Calculated properties

WRh3 (space group P63/mmc)
functional: BEEF-vdW
atomic volume: 14.5 Å³ per atom
observed: volume 14.00 Å³/atom (diffraction)

Y2C3N6 (space group C2/m)
functional: vdW-DF-C09
atomic volume: 12.5 Å³ per atom

SrMg2BiSb (space group Cmcm)
functional: PBEsol
atomic volume: 29.4 Å³ per atom

Pb3GeO6 (space group R-3)
functional: AM05
atomic volume: 13.8 Å³ per atom